DFT results

We ran PBE+SOC on TiMoRu2 (P4/mmm, #123) (on the lattice of TiNbRu2) and found that its DOS within ~0.2 eV of EF is 0.882 states/eV per atom and its mean Fermi speed is 3.350 10⁵ m/s.
When Li6NAs (P-6m2, #187) is calculated with SCAN, the directionally averaged hole effective mass (harmonic mean) is 0.481 m_e.
We ran GW (G₀W₀@PBE) on NaNbO2 (P63/mmc, #194) and found that its calculated lowest direct band-gap energy E_dir is 2.464 eV.
When HfSiC2 (P3m1) is calculated with r2SCAN meta-GGA (remark: doubtful: it includes the strain energy of another functional's geometry), the formation enthalpy is -0.25 eV/atom.
When In3Na5O4 (Cmmm, #65) (at 5 GPa) is calculated with DFT (PBE), the calculated energy band gap is 0.00 eV.
When Bi2TaNbO8 (Pm, #6) (-1.5% uniaxial strain along [100]) is calculated with DFT (PBEsol), the longest center-to-vertex distance in the Ta coordination polyhedron is 2.097 Å and the avg. transverse strain εT is 0.163 %.
When AlPNAs (P-6m2, #187) is calculated with PBE+D3(BJ), the formation enthalpy is 0.62 eV/atom.
We ran SevenNet-l3i5 (machine-learned potential) on NiAs-type MnSe (P63/mmc, #194) (remark: without LO-TO splitting) and found that its highest optical phonon frequency at Γ is 217 1/cm.
When Ti3Mn3InSb (Amm2, #38) (+0.8% biaxial strain in the (001) plane) is calculated with PET-OMat-S (machine-learned potential), the V/N is 16.7 Å3/atom.
We ran DFT (PBE) on Mg4Ir10CoNiB4 (P4/m) (-3.6% biaxial strain in the (001) plane) and found that its calculated energy band gap is 0.00 eV.
We ran DFT (PBEsol) on ZnS (P3m1, #156) (+0.8% uniaxial strain along [1-100]) and found that its strain energy is 0.291 meV atom⁻¹ and its tension-positive uniaxial stress is 0.847 GPa.
We ran DFT (PBE) on In2Au3Sb5 (R3m, #160) and found that its DOS within ~0.2 eV of EF is 0.635 states/eV per atom.
When Li2TaNbO6 (R-3, #148) is calculated with SCAN, the calculated lowest direct band-gap energy E_dir is 3.427 eV.
When Hf5TaN6 (Amm2, #38) (+1.6% biaxial strain in the (001) plane) is calculated with DFT (PBE), the longest center-to-vertex distance in the Hf coordination polyhedron is 2.316 Å and the (001) out-of-plane strain is -0.838 %.
We ran WC on FeYAsS (P4/nmm, #129) (spins alternating (001) planes) and found that its DOS within ~0.4 eV of EF is 0.605 states/eV per atom and its maximum local spin moment is 1.968 μ_B.
We ran MACE-MPA-0+D3(BJ) (machine-learned potential) on alpha-BeCl2 (Ibam) (+1% biaxial strain in the (100) plane) (remark: without LO-TO splitting) and found that its highest optical phonon frequency at Γ is 664 1/cm.
We ran GW (G₀W₀@PBE) on Mo2SSe2Te (P3m1, #156) (+0.5% biaxial strain in the (0001) plane) (remark: doubtful) and found that its calculated energy band gap is 0.93 eV.
When TiGeSi4N8 (F-43m, #216) is calculated with PET-MAD-S 1.6+D3(BJ) (machine-learned potential), the formation enthalpy is -1.08 eV/atom.
When Na6CSe (P-6m2) is calculated with AM05, the DOS within ~0.2 eV of EF is 0.221 states/eV per atom.
When an isolated sheet of InGaS2 is calculated with MS2 (remark: doubtful), the ionization potential is 6.37 eV.
We ran LDA (VWN) on LuNbC2 (R-3m, #166) and found that its calculated energy band gap is 0.00 eV.
We ran PET-OMat-S (machine-learned potential) on Mg2TiB6 (Cmmm, #65) and found that its V/N is 9.2 Å3/atom.
When Li2CuW2O8 (P-1, #2) (+3% uniaxial strain along [100]) is calculated with DFT (PBE), the V/N is 11.5 Å3/atom. Experimentally, unstrained Li2CuW2O8 (P-1) has a volume of 10.64 Å³/atom (diffraction).
We ran DFT (PBE) on brookite (TiO2) (+1.5% biaxial strain in the (100) plane) and found that its strain energy is 4.103 meV atom⁻¹ and its mean in-plane stress σ∥ (positive = tensile) is 3.972 GPa.